WMo2NbSe8 (Pmm2, #25)
functional: GFN1-xTB (tight binding)
volume: 19 Å³ per atom

IrRhO4 (Cmmm, #65)
functional: DFT (r2SCAN)
volume: 11 Å³ per atom

ReMo2TiS8 (Pmm2, #25), -0.5% (010) biaxial strain
functional: PBE+D3(BJ)
volume: 17 Å³ per atom

C5Si3 (P3m1), at 2 GPa
functional: DFT-PBE
volume: 9 Å³ per atom

ferroelectric LiNbO3 (R3c)
functional: PW91
volume: 11 Å³ per atom
expt.: volume = 10.63 Å³/atom (293 K, diffraction)

WAl (Cmmm)
functional: DFT-PBEsol
volume: 15 Å³ per atom

ordered Sn0.1Ge0.6Si0.3 (Cm, #8)
functional: MACE-MPA-0 (machine-learned potential)
volume: 23 Å³ per atom

TiTa5C3Si3 (Cm, #8), -1.5% (001) biaxial strain
functional: PET-OMAD-S (machine-learned potential)
volume: 13 Å³ per atom

TiCl4 (P2/c, #13)
functional: r2SCAN+D3(BJ)
volume: 24 Å³ per atom
expt.: TiCl4 (P21/c): volume = 29.62 Å³/atom (150 K, diffraction)

SrZnSi3 (I4mm)
functional: DFT-PBE
volume: 20 Å³ per atom

K2Se3 (Cmc21, #36), -3% (010) biaxial strain
functional: PBE+D3(BJ)
volume: 29 Å³ per atom
expt.: unstrained K2Se3 (Cmc21): volume = 30.89 Å³/atom (diffraction)

AlBiO3 (R-3c, #167)
functional: MACE-MPA-0 (machine-learned potential)
volume: 11 Å³ per atom

NiAs-type PtSb (P63/mmc), -1% biaxial strain in the (0001) plane
functional: DFT (r2SCAN)
volume: 21 Å³ per atom
expt.: unstrained PtSb (P63/mmc): volume = 20.20 Å³/atom (diffraction)

Zr3Mn3Sn2 (P-6m2)
functional: AM05
volume: 18 Å³ per atom

SnMgO2 (P4mm, #99), external pressure of 2 GPa
functional: PBEsol+D3
volume: 16 Å³ per atom

MgCaGe (F-43m, #216), -1% (111) biaxial strain
functional: PBE+D3
volume: 25 Å³ per atom

Pb2BiNbO6 (Amm2)
functional: r2SCAN+rVV10
volume: 17 Å³ per atom

MnCo2Fe3 (P-3m1, #164), +1% (10-10) biaxial strain
functional: PET-OMat-S (machine-learned potential)
volume: 11 Å³ per atom

SnCd2GeO6 (R3, #146)
functional: PET-MAD-S 1.6 (machine-learned potential)
volume: 12 Å³ per atom

Ga3InTeSe3 (P3m1, #156), +3% (0001) biaxial strain
functional: PBE+D3(BJ)
volume: 28 Å³ per atom

SnMg4SiO8 (P3m1, #156)
functional: PET-OMat-S (machine-learned potential)
volume: 12 Å³ per atom

TiZrBa2O6 (P4/mmm, #123)
functional: rigid-ion Morse (force field)
volume: 14 Å³ per atom

CaLaCoO4 (P212121)
functional: PBE+U
volume: 15 Å³ per atom

ordered In0.5Ga0.5N (P3m1, #156), -1.2% (0001) biaxial strain
functional: DFT-PBEsol
volume: 13 Å³ per atom